First-principles data

Task: estimate the TM result for Ba2Sb (Fm-3m, No. 225) (in the Ba2As lattice).
Answer: near-Fermi-level density of states (DOS, window half-width ≈ 0.2 eV) 0.811 states/eV per atom and mean Fermi speed 3.277 10⁵ m/s

Q: What does HSE06 hybrid DFT give for In3Al2Sb3As2 (R3m, No. 160) (at 1.5 gigapascals)?
A: The V/N is 29.2 Å^3/atom.

Q: What does PET-OMAD-S (machine-learned potential) give for GaAlN2 (R-3m, No. 166) (at 1.5 gigapascals)?
A: The directionally averaged lattice thermal conductivity κL at 300 K is 17.61 W/m-K, the κph(300 K) perpendicular to the c axis is 18.17 W/m-K, the c-axis κ_lat at 300 K is 16.50 W/m-K and the mean phonon thermal conductivity κph at 300 K, excluding phonon-isotope scattering is 17.72 W/m-K.

Q: What does r²SCAN+rVV10 give for Cd2Hg4Se3S3 (P1)?
A: The V/N is 27.1 Å^3/atom.

Q: What does DFT (PBEsol) give for epsilon-Bi2O3 ((100) biaxial strain, ε = -3%) (remark: without LO-TO splitting)?
A: The highest phonon wavenumber at q = 0 (without LO–TO splitting) is 595 cm^-1.

Task: estimate the PET-OMat-S (machine-learned potential) result for CaMg2Al2Se6 (P1, No. 1).
Answer: formation enthalpy -1.13 eV/atom

Task: estimate the SevenNet-l3i5 (machine-learned potential) result for ZnInGaSe3Te (P1, No. 1).
Answer: bulk modulus B0 30 GPa

Q: What does PET-MAD-S 1.6 (machine-learned potential) give for LiAlTe2 (I4/mcm)?
A: The formation enthalpy is -0.73 eV/atom.

Q: What does M08-HX give for Sc2GaAlN4 (P4/mmm, No. 123) (at 2.5 gigapascals)?
A: The computed Eg^dir is 4.767 eV.

Task: estimate the DFT (PBEsol) result for VNbP2 (Pmc2_1, No. 26) (remark: doubtful).
Answer: electrical resistivity at 300 K 65.4 micro-ohm cm

Task: estimate the HSE06 hybrid DFT result for orthorhombic NiSi (Pnma, No. 62) (under uniaxial strain of -2% in the [100] direction).
Answer: V/N 11.7 Å^3/atom
As measured, unstrained NiSi (Pnma) has a volume of 12.10 Å³/atom (diffraction).

Q: What does MACE-MPA-0 (machine-learned potential) give for LuNiZn4 (P-6m2, No. 187)?
A: The single-crystal elastic constant C44 is 50.18 GPa, the Poisson's ratio (Hill) is 0.261, the longitudinal acoustic velocity (polycrystalline average) is 4.305 km s⁻¹, the aggregate shear-wave velocity VS is 2.449 km s⁻¹ and the θD from the mean sound velocity is 324.7 K.